1. Ta2CrRe (space group Fm-3m): DFT (r2SCAN) computed bandgap 0.0 eV
2. witherite (BaCO$_{3}$): an optimally tuned hybrid with spin-orbit coupling computed bandgap 8.2 eV
3. AuScO$_{2}$ (space group P6$_{3}$/mmc): HSEsol computed bandgap 2.8 eV
4. MgBeTe$_{2}$ (space group I-42d), start: r²SCAN: GW (G0W0@r2SCAN) computed bandgap 3.5 eV
5. Cu2AlBO4 (space group I-4): TASK computed bandgap 1.0 eV
6. chalcopyrite AgGaS$_{2}$ (space group I-42d): hybrid DFT (HSE06) computed bandgap 2.2 eV; vs experimental value: band gap 2.73 eV (chalcopyrite, 300 K)
7. smithsonite (ZnCO$_{3}$): DD-RSH-CAM with spin-orbit coupling computed bandgap 8.2 eV
8. ZnIn2SnP4 (space group I-42m): HSE06 with spin-orbit coupling computed bandgap 1.4 eV
9. Ra3Sb2O8 (space group R-3m): hybrid DFT (HSE06) computed bandgap 4.3 eV
10. Ba$_{2}$ZnTeO$_{6}$ (space group Fm-3m): hybrid DFT (HSE06) computed bandgap 2.6 eV; vs experimental value: Ba2ZnTeO6 (12-layer polytype, R-3m): band gap 3.52 eV (powder, UV-visible absorption)
11. Ba$_{2}$Ir$_{3}$O$_{8}$ (space group C2/m): r2SCAN+rVV10 computed bandgap 0.0 eV
12. Cu3Mo2O9 (space group P-1): DFT (r2SCAN) computed bandgap 1.3 eV
13. KLi2PSe4 (space group I-42m): DD-r2SCANH with spin-orbit coupling computed bandgap 3.0 eV
14. Ga2ZrCl6 (space group P21/c): hybrid DFT (HSE06) computed bandgap 3.4 eV
15. BaAg$_{2}$GeS$_{4}$ (space group I222), without spin polarization: DFT (r2SCAN) computed bandgap 1.1 eV; vs experimental value: BaAg2GeS4 (tetragonal, I-42m): band gap 2.12 eV
16. scheelite-type SrMoO$_{4}$: hybrid DFT (HSE06) computed bandgap 5.2 eV